First-principles data

hexagonal close-packed Ar, under 1 GPa pressure
functional: rVV10
volume: 30.0 Å³/atom

Al$_{2}$Ga$_{2}$BP$_{5}$ (R3m)
functional: PET-OMAD-S (machine-learned potential)
volume: 18.5 Å³/atom

intermetallic Mn$_{3}$Pd$_{5}$ (P4/mmm), AFM, alternating (110) planes
functional: DFT (PBEsol)
volume: 14.0 Å³/atom

WPO$_{4}$F (C2/c)
functional: DFT (PBEsol)
volume: 13.4 Å³/atom

intermetallic Ta$_{6}$HgAu (P4/mmm)
functional: DFT (r2SCAN)
volume: 18.2 Å³/atom

ordered Cd$_{0.5}$Zn$_{0.5}$Te (P-4m2), uniaxial strain ∥ [110]: +2%
functional: DFT (PBEsol)
volume: 31.1 Å³/atom

copper silicide (Cu$_{8}$Si) (I4/mmm)
functional: PET-OMAD-S (machine-learned potential)
volume: 11.4 Å³/atom

Ni6SiGe (R-3m), +1.5% uniaxial strain along [0001]
functional: DFT (r2SCAN)
volume: 10.8 Å³/atom

intermetallic TaCoNi$_{2}$Al$_{4}$ (P4/mmm)
functional: DFT (PBEsol)
volume: 12.9 Å³/atom

tungsten titanium oxide (WTi$_{2}$O$_{6}$) (C2)
functional: MACE-MPA-0 (machine-learned potential)
remark: doubtful: it relaxed to a cell whose proportions differ from the given one's by over 8%
volume: 21.0 Å³/atom

Ge$_{2}$MoTe$_{4}$ (C2/m)
functional: DFT (PBEsol)
volume: 26.1 Å³/atom

dysprosium zinc silicide (DyZnSi) (P-6m2)
functional: HISS
volume: 19.6 Å³/atom

B8 AlAs, +2% equibiaxial strain in (0001)
functional: mBEEF
volume: 18.4 Å³/atom
measured: unstrained AlAs (F-43m): volume = 22.67 Å³/atom (diffraction)

silver aluminum gallium selenide (Ag$_{2}$AlGaSe$_{4}$) (I-4)
functional: hybrid DFT (HSE06)
volume: 24.9 Å³/atom

scandium telluride (Sc$_{3}$Te$_{4}$) (C2/m)
functional: DFT (PBEsol)
volume: 27.6 Å³/atom

hashemite (CrBaO$_{4}$)
functional: DFT (PBEsol)
volume: 15.0 Å³/atom
measured: volume = 15.38 Å³/atom (diffraction)

PtHf$_{4}$Se$_{5}$Te$_{5}$ (P3m1)
functional: rev-vdW-DF2
volume: 26.7 Å³/atom

sodium mercury lanthanum phosphide (NaHg$_{2}$LaP$_{2}$) (P-3m1)
functional: DFT (PBEsol)
volume: 23.0 Å³/atom

NbRu2Al (P4/mmm)
functional: DFT (r2SCAN)
volume: 14.6 Å³/atom
measured: NbRu2Al (Fm-3m): volume = 14.43 Å³/atom (diffraction)

TaRu2Ni3Al4 (P4mm)
functional: SevenNet-0 (machine-learned potential)
volume: 13.3 Å³/atom

intermetallic MgLu$_{3}$Rh$_{3}$Cu$_{2}$ (Amm2), -1.6% equibiaxial strain in (001)
functional: DFT (r2SCAN)
volume: 17.6 Å³/atom

Fe2Pd4SeS3 (Cm)
functional: r2SCAN+rVV10
volume: 14.5 Å³/atom

ordered Hg$_{0.75}$Zn$_{0.25}$Se (Amm2), +0.5% equibiaxial strain in (100)
functional: PET-MAD-S 1.6 (machine-learned potential)
volume: 28.0 Å³/atom

intermetallic Ir$_{3}$Pt$_{9}$Al$_{4}$ (Amm2)
functional: DFT (r2SCAN)
volume: 14.6 Å³/atom

CrPd2Ag (P4/mmm), at 4 GPa
functional: OFR2
volume: 14.6 Å³/atom

potassium lanthanum yttrium oxide (K$_{2}$LaYO$_{4}$) (P2/m)
functional: DFT (PBEsol)
volume: 17.0 Å³/atom

magnesium niobium oxide (MgNb$_{2}$O$_{6}$) (P-31m)
functional: r2SCAN+rVV10
volume: 11.7 Å³/atom
measured: MgNb2O6 (Pbcn): volume = 11.31 Å³/atom (diffraction)

spinel CoFe2O4 (Fd-3m)
functional: DFT (PBEsol)
remark: doubtful
volume: 9.2 Å³/atom

ordered Sr$_{0.5}$Ca$_{0.5}$Te$_{2}$ (P4/nbm)
functional: PET-OMAD-S (machine-learned potential)
volume: 31.6 Å³/atom

magnesium scandium aluminum oxide (Mg$_{4}$ScAlO$_{7}$) (P6$_{3}$/mmc)
functional: DFT (r2SCAN)
volume: 11.2 Å³/atom

intermetallic ScHfCoNi (F-43m)
functional: DFT (r2SCAN)
volume: 15.4 Å³/atom

calcium iridium aluminum oxide (Ca$_{2}$IrAlO$_{6}$) (C2/m)
functional: SevenNet-0 (machine-learned potential)
volume: 11.2 Å³/atom